Within HSE06, AuSc2Tl (P4/mmm) is found to have a B_0 of 85 GPa. CdPbSn2Te4 (Pmm2) was studied in PET-OMAD-S (machine-learned potential), where its B_0 equals 44 GPa. Within PET-OMat-S (machine-learned potential), RuCuP (F-43m) (on the lattice of RuPtP) is found to have a B_0 of 126 GPa. Ni3P2 (P-4m2) was studied in PBEsol, where its B_0 equals 190 GPa. Within PET-OMat-S (machine-learned potential), C5Si2Ti2W (P3m1) is found to have a B_0 of 179 GPa. Cu3NbS4 (I-42m) (on the lattice of Cu3NbSe4) was studied in PET-OMAD-S (machine-learned potential), where its B_0 equals 37 GPa. Within EAM (force field), face-centered cubic Au is found to have a B_0 of 167 GPa. In the lab, it shows a bulk modulus of 167 GPa (fcc, ultrasonic). LiNbIrIn (F-43m) was studied in PET-OMAD-S (machine-learned potential), where its B_0 equals 160 GPa. Be2Bi4PbSn (I-4) was studied in PET-OMAD-S (machine-learned potential), where its B_0 equals 42 GPa. HgZn5S5Se (P3m1) was studied in PET-MAD-S 1.6 (machine-learned potential), where its B_0 equals 68 GPa. Within PET-MAD-S 1.6 (machine-learned potential), P2RaZn2 (P-3m1) is found to have a B_0 of 57 GPa. Within PET-OMAD-S (machine-learned potential), Hf6PdSn (P3) is found to have a B_0 of 114 GPa. Co2Fe2In (R-3m) was studied in PET-OMat-S (machine-learned potential), where its B_0 equals 149 GPa. Within HSE06, BaFe4P4Y (P4/mmm) (at 3 GPa) is found to have a B_0 of 138 GPa. AmI3 (P63/m) was studied in PBEsol, where its B_0 equals 20 GPa. Within MACE-MPA-0 (machine-learned potential), La3Ag2NiGa2Sn (Ima2) is found to have a B_0 of 60 GPa. Within MACE-MPA-0 (machine-learned potential), CrRh2Pb (I4/mmm) is found to have a B_0 of 144 GPa. IrRb4S4 (C2/m) was studied in HISS (remark: not the ground state), where its B_0 equals 20 GPa. CaPbTe2 (P4/mmm) (on the lattice of CaSnTe2) was studied in HSE06, where its B_0 equals 48 GPa. Within r²SCAN, CoNi2Si4 (R-3m) (on the lattice of PtNi2Si4) is found to have a B_0 of 126 GPa. Within LDA, BaSrAg2P2 (P-3m1) is found to have a B_0 of 71 GPa. InLaO4Rb2 (P2/m) (on the lattice of Rb2LaYO4) was studied in PBEsol, where its B_0 equals 67 GPa. BrRhSe (P3m1) (on the lattice of RhTeBr) was studied in rev-vdW-DF2, where its B_0 equals 14 GPa. C6H9BrN2Se2 (C2/c) was studied in MACE-MPA-0+D3(BJ) (machine-learned potential), where its B_0 equals 6 GPa.